DFT results

[r2SCAN] Bi2Mg3Al2Te3 (space group Imm2): V/N = 33.1 Å³ per atom
[r2SCAN+rVV10] RaPtI6 (space group F-43m): V/N = 41.7 Å³ per atom
[r2SCAN+rVV10] Ag2S4O13 (space group P1): V/N = 13.3 Å³ per atom
[r2SCAN] Ti2FeRh (space group Fm-3m): V/N = 14.1 Å³ per atom
[r2SCAN+U] MnMo2O7 (space group R-3m): V/N = 22.0 Å³ per atom
[r2SCAN+D4] Lu(OH)Br2 (space group P-1): V/N = 23.0 Å³ per atom
[r2SCAN] CaMnP2 (space group P21/m): V/N = 19.1 Å³ per atom
[r2SCAN] SrSiN2 (space group P212121): V/N = 13.4 Å³ per atom [observed: SrSiN2 (P21/c): volume 13.81 Å³/atom (diffraction)]